Simulation summary

PbRuBa$_{2}$O$_{6}$ (P4/mmm)
functional: DFT-PBEsol
largest single-site spin moment (m$_{max}$): 1.883 μB

Mo$_{2}$ZrHfO$_{8}$ (Pmmm)
functional: DFT-PBEsol
remark: doubtful
largest single-site spin moment (m$_{max}$): 1.211 μB

Sn$_{4}$Cu$_{3}$CaO$_{12}$ (Im$\bar{3}$)
functional: DFT-PBE
largest single-site spin moment (m$_{max}$): 0.584 μB

BiMnRb (P4/nmm)
functional: DFT-r2SCAN
largest single-site spin moment (m$_{max}$): 4.296 μB
experiment: ordered moment = 4.24 μB (powder, for Mn, 4.2 K, neutron diffraction)

ReTiS$_{3}$Se (P3m1)
functional: PBE+D3(BJ)
largest single-site spin moment (m$_{max}$): 0.396 μB

tetragonal Rh2EuAs2 (No. 139), lattice parameters set to EuFe2As2 values
functional: PW91
largest single-site spin moment (m$_{max}$): 6.603 μB

PbFe$_{2}$BaO$_{6}$ (P4/mmm)
functional: HSE03
largest single-site spin moment (m$_{max}$): 3.684 μB

La2FeAlO6 (P4/mmm)
functional: DFT-PBE
remark: doubtful
largest single-site spin moment (m$_{max}$): 2.063 μB